With DFT (PBE), we obtain for Ta2GeSn [P-6m2] a calculated VBM–CBM gap of 0.00 eV.
Calculations on ScGaAl2N4 [P-42m] (at 15 GPa) with PET-MAD-S 1.6 (machine-learned potential) yield a volume per atom of 10.8 A^3/atom.
Calculations on alpha-GeS (+2% uniaxial strain along [010]) with rev-vdW-DF2 yield a largest Ge–ligand distance in the first coordination shell of 2.487 Å and an average lateral strain of -0.840 %.
With DFT (PBEsol), we obtain for β-quartz SiO2 (-3% biaxial strain in the (0001) plane) a volume per atom of 13.5 A^3/atom. In experiments on unstrained SiO2 (P6222), the volume is 13.23 Å³/atom (diffraction).
Calculations on L12 LaPd3 [Pm-3m] with DFT (PBE) yield a mass per unit volume of 10.05 g/cc, an average nearest-neighbor distance ⟨dNN⟩ of 2.991 Å, an a-axis lattice constant of 4.230 Å and a La-site bond length averaged over the 12 nearest neighbours of 2.991 Å. In the lab, it shows a = 4.228 Å (diffraction).
With DFT (r2SCAN), we obtain for Al4P2AsSb [Pmm2] (-3% biaxial strain in the (010) plane) a lowest ω_opt(Γ) (< 0 if imaginary) of 74.36 cm-1.
Calculations on ZrVSiGe [Pmm2] (+2.4% biaxial strain in the (001) plane, other dimensions held) with DFT (PBE) yield a density of states within about 0.2 eV of the Fermi energy of 0.937 states/eV per atom, a strain energy of 18.22 meV atom⁻¹ and an average in-plane stress (tensile positive) of 6.943 GPa.
With DFT (r2SCAN), we obtain for a 2D sheet of W2Se3Te (remark: doubtful) an ionisation energy of 5.39 eV.
Calculations on In2S3 [R-3m] (+1.5% biaxial strain in the (0001) plane) with PBE+D3(BJ) yield a lowest ω_opt(Γ) (< 0 if imaginary) of -91.22 cm-1.
Calculations on YInAl2N4 [Pmm2] with DFT (PBE) yield a hole effective mass mh* harmonically averaged over directions of 0.402 m₀.
Calculations on Y3Sc2AlN6 [Cm] with rSCAN yield a hole effective mass mh* harmonically averaged over directions of 0.467 m₀.
Calculations on ZnGaAlSe4 [I-4] with PET-OMat-S+D3(BJ) (machine-learned potential) yield a volume per atom of 23.7 A^3/atom.
Calculations on PbPd3Te4 [Pmmm] with DFT (PBE) yield a density of states within about 0.2 eV of the Fermi energy of 0.442 states/eV per atom.
With vdW-DF-C09, we obtain for anatase HfO2 [I41/amd] a volume per atom of 13.9 A^3/atom. Measurements on HfO2 (P21/c) find a volume of 11.53 Å³/atom (diffraction).
Calculations on bcc In (-2% uniaxial strain along [111]) with DFT (PBE) yield a volume per atom of 27.2 A^3/atom. When unstrained In (I4/mmm) is measured, the volume is 26.14 Å³/atom (diffraction).
With DFT (PBE), we obtain for C5SiN8 [I-4] a me* of 0.64 m₀.